Within PBEsol, ordered Zr0.4Ti0.6N [No. 166] (-1.5% biaxial strain in the (0001) plane) is found to have a calculated band gap of 0.0 eV.
AlB3N4 [No. 44] (at 1.5 GPa) was studied in HSE03, where its calculated smallest direct gap equals 3.898 eV.
Within PBE+D3(BJ), 3C-SiC is found to have a calculated band gap of 1.4 eV. Measurements on it find a band gap of 2.2 eV (3C, 298 K).
Within PET-MAD-S 1.6 (machine-learned potential), TaWMo2P4 [No. 156] (remark: doubtful: it relaxed to a cell whose proportions differ from the given one's by over 8%; without LO-TO splitting) is found to have a top optical phonon of 511 cm-1.
bridgmanite (MgSiO3) [Pnma] was studied in PET-MAD-S 1.6 (machine-learned potential), where its volume equals 8 Å³/atom. In the lab, it shows a volume of 8.13 Å³/atom (diffraction).
CsCl-type CoHf was studied in PW91, where its energy of formation equals -0.4 eV/atom. Experiment gives it a formation enthalpy of -85.7 kJ/mol, or -0.444 eV per atom (by direct synthesis calorimetry).
Cd6S2Se3Te [P3m1] was studied in PBEsol, where its volume equals 28 Å³/atom.
CaCdSn2 [No. 123] was studied in revTPSS, where its volume equals 25 Å³/atom.
Zr2Ti4NbN7 [R-3m] was studied in PET-OMAD-S (machine-learned potential), where its elastic constant C44 equals 189.3 GPa, its Poisson's ratio (Hill average) equals 0.265, its longitudinal speed of sound in a polycrystal equals 8.258 km/s, its transverse speed of sound in a polycrystal equals 4.673 km/s and its elastic Debye temperature equals 714.2 K.
Sr2CoTeO6 [No. 87] was studied in PET-OMat-S (machine-learned potential), where its lowest optical phonon at the zone centre (negative if imaginary) equals -43.89 cm⁻¹.
Within LDA, Ru3Co2Ga5 [No. 166] (+3% biaxial strain in the (0001) plane, other dimensions held) (remark: doubtful) is found to have a density of states within about 0.2 eV of the Fermi level of 0.667 states/eV per atom.
Within PBEsol, a freestanding sheet of ordered GaSe0.5S0.5 (remark: without LO-TO splitting) is found to have a top optical phonon of 346 cm-1.
GaP [R-3m] was studied in r2SCAN, where its volume equals 20 Å³/atom. In experiments on GaP (F-43m), the volume is 20.24 Å³/atom (diffraction).
MnOTe [Imm2] (-2% biaxial strain in the (001) plane) was studied in PBE, where its net moment equals 0.0 μB/atom.
Within LDA, CuIrNiAl [No. 160] is found to have a density of states within about 0.2 eV of the Fermi level of 0.758 states/eV per atom.
MnCo4Ni11Al4 [No. 123] was studied in PBE, where its largest spin moment on one atom equals 3.090 μB.
ZrGeO4 [No. 119] was studied in LDA, where its static permittivity equals 12.
Within PBEsol, In7P2As5 [R3m] is found to have an energy of formation of -0.2 eV/atom.
In2Al2S5O [No. 5] (+2% uniaxial strain along [100]) was studied in PBE, where its hole mass (harmonic mean over directions) equals 0.459 m_e.
Within r2SCAN, PbSrHfSnO6 [Pmmm] (on the lattice of BaSrHfSnO6) is found to have a mean distance to the nearest neighbour of 2.224 Å and a mean distance from the Pb site to its 12 nearest neighbours of 2.926 Å.
Ge2SbAlTe5 [P3m1] was studied in SCAN (remark: doubtful: it includes the strain energy of another functional's geometry), where its energy of formation equals -0.1 eV/atom.
tetragonal SnO (+0.8% biaxial strain in the (100) plane) was studied in PBE+D3(BJ) (remark: without LO-TO splitting), where its top optical phonon equals 451 cm-1.
ordered Ge0.875Si0.125 [No. 156] (-1.5% uniaxial strain along [11-20]) was studied in PBEsol, where its volume equals 22 Å³/atom.
Ta2TiMoS8 [No. 25] (+0.5% biaxial strain in the (010) plane) was studied in r2SCAN+D3(BJ), where its lattice constant a equals 3.288 Å, its lattice constant b equals 12.16 Å, its lattice constant c equals 5.758 Å, its density equals 5.497 g/cm³, its mean distance to the nearest neighbour equals 2.439 Å and its shortest distance from Ta to its first shell of neighbours equals 2.454 Å.